DFT results

Crystal & Space group & System & Method & Remark & Resistivity from phonons at 300 K (in the basal plane) [μΩ cm] & Resistivity from phonons at 300 K (along c) [μΩ cm] & Electron-phonon coupling constant λ & Electrons' mean free path at 300 K [nm] & expt. \\
\hline
Hf$_{2}$ZrNbN$_{4}$ & P-6m2 & - & r²SCAN & - & 105.2 & 22.03 & 0.710 & 3.733 & - \\
HfZr$_{2}$Ag & P4/mmm & - & r²SCAN & - & 33.66 & 57.47 & 0.351 & 5.317 & - \\
Zr3Ti3Sn2P & P-62m & on the lattice of Zr3Ti3Ge2P & r²SCAN & doubtful & 93.28 & 20.65 & 0.131 & 10.85 & - \\
CaAgZn$_{2}$ & R3m & - & r²SCAN & - & 13.00 & 43.13 & 0.704 & 6.520 & - \\
titanium arsenide & P6$_{3}$/mmc & at 2.5 gigapascals & r²SCAN & - & 31.14 & 42.29 & 0.182 & 7.205 & - \\
TaSiP & P4/nmm & - & r²SCAN & - & 39.11 & 54.35 & 0.283 & 8.269 & - \\
PdCu3 & I4/mmm & - & r²SCAN & - & 2.304 & 1.945 & 0.106 & 41.51 & - \\
Be$_{2}$V & P6$_{3}$/mmc & at the lattice parameters of Be$_{2}$Mo & PBEsol & - & 47.31 & 28.35 & 0.171 & 7.168 & - \\
HfCu$_{2}$Al & P6$_{3}$/mmc & at the lattice parameters of TiCu$_{2}$Al & PBEsol & - & 19.79 & 15.41 & 0.216 & 11.16 & - \\
TiAlB$_{4}$ & P6/mmm & superlattice with 1/1 periodicity & r²SCAN & - & 11.98 & 10.62 & 0.365 & 10.80 & - \\
TiW & I4/mmm & - & PBEsol & - & 32.87 & 63.52 & 0.974 & 1.990 & - \\
V2CGe & R3m & - & r²SCAN & - & 23.01 & 41.76 & 0.414 & 5.644 & V2CGe (P63/mmc): resistivity 36 μΩ cm (300 K), resistivity 21 μΩ cm (295 K) \\
NbSiC2 & P63mc & - & r²SCAN & - & 58.66 & 38.45 & 0.822 & 2.873 & - \\
Ir$_{5}$CuAl$_{4}$ & P4/mmm & - & r²SCAN & - & 4.994 & 14.81 & 0.209 & 41.20 & - \\
ZrRuIrSi$_{2}$ & I-4m2 & at the lattice parameters of ZrRuCoSi$_{2}$ & PBEsol & - & 21.33 & 10.44 & 0.366 & 7.298 & - \\
IrRu3 & P63/mmc & - & PBEsol & - & 7.490 & 5.922 & 0.401 & 8.237 & - \\